DFT results

* wurtzite ZnTe (P63mc), +5.4% shear strain between [1-100] and [11-20]: DD-r2SCANH theoretical band gap 2.31 eV; vs expt.: ZnTe (P63mc): band gap 2.3 eV (nanostructure, micro-photoluminescence of single nanowires at room temperature)
* Y3Pd2Cu (P4/mmm): r2SCAN+SOC formation energy -0.69 eV/atom
* K2Tl3InI6 (C2): DD-RSH-CAM+SOC theoretical band gap 3.34 eV
* NaAlH4 (Cmcm): GAM formation energy 0.08 eV/atom; vs expt.: NaAlH4 (I41/a): formation enthalpy -0.1995 eV/atom (298 K)
* V2PdN (P63/mmc): MS2 volume 11.5 Å³/atom
* YScF6 (Fm-3m): DFT-PBEsol shear modulus (Hill average) 35.32 GPa, Young's modulus (Hill average) 93.19 GPa, elastic constant C11 227.5 GPa, elastic constant C12 15.20 GPa, elastic constant C44 13.17 GPa
* Ti2TaGe2Si4 (C222): MACE-MPA-0 (machine-learned potential) bulk modulus 176 GPa
* Si2S3O (C2), +2% biaxial strain parallel to (010): DFT-PBEsol volume 20.8 Å³/atom
* CaCd2O3 (P-3m1): PET-OMAD-S (machine-learned potential) volume 13.1 Å³/atom
* Nb8Ni3Ru (C2/m): DFT-PBEsol elastic Debye temperature 328.2 K
* CdMg7O8 (P3m1): r2SCAN+D3(BJ) lowest optical phonon at the zone centre (negative if imaginary) 100.2 cm⁻¹, mean electronic relative permittivity 3.041, long-wavelength refractive index (mean over directions) 1.744, birefringence (extraordinary less ordinary index) 0.029
* Ni5Tl (Cmmm): PET-OMat-S (machine-learned potential) lowest optical phonon at the zone centre (negative if imaginary) 99.39 cm⁻¹
* AgGaTe2 (R-3m): r2SCAN+D4 formation energy -0.16 eV/atom; vs expt.: AgGaTe2 (I-42d): formation enthalpy -140.2 kJ/mol, or -0.3633 eV/atom
* Mg3HgSe2Te2 (P3m1): PET-OMat-S (machine-learned potential) shear modulus (Hill average) 13.24 GPa, Young's modulus (Hill average) 35.57 GPa, elastic constant C11 58.67 GPa, elastic constant C12 32.24 GPa, elastic constant C13 25.07 GPa, elastic constant C33 58.10 GPa
* Ta6O (C2/m), -1.2% biaxial strain in the (001) plane: DFT (r2SCAN) longest distance from Ta to its first shell of neighbours 2.247 Å, strain normal to the (001) plane 1.235 %
* CdZn4S3Te2 (R3m): HISS elastic Debye temperature 270.1 K
* Y3Ni2Au (P4/mmm): DFT (r2SCAN) density of states within about 0.2 eV of the Fermi level 0.696 states/eV per atom
* AgIrZn2 (I-4m2), at the lattice parameters of MgIrZn2: hybrid DFT (HSE06) density of states within about 0.2 eV of the Fermi level 0.319 states/eV per atom, mean Fermi velocity 8.209 10⁵ m/s
* Ga3B2As5 (Imm2): DFT (r2SCAN) lowest optical phonon at the zone centre (negative if imaginary) 74.16 cm⁻¹, mean lattice thermal conductivity at 300 K 32.54 W/(m K), mean lattice thermal conductivity at 300 K with a single isotope of each element 33.37 W/(m K)
* LN-type ZnSnO3: DFT (r2SCAN) lowest optical phonon at the zone centre (negative if imaginary) 109.9 cm⁻¹, mean electronic relative permittivity 4.324, long-wavelength refractive index (mean over directions) 2.079
* Pd3FeZn2 (P4/mmm), on the lattice of Pd3FeCu2: HSEsol net magnetic moment 0.62 μB/atom
* FePdNi (I4mm): DFT-PBEsol bulk modulus 206 GPa
* GeSi3O8 (P-4): HISS theoretical band gap 8.22 eV
* 1T-MnO2 (P-3m1): BEEF-vdW net magnetic moment 1.00 μB/atom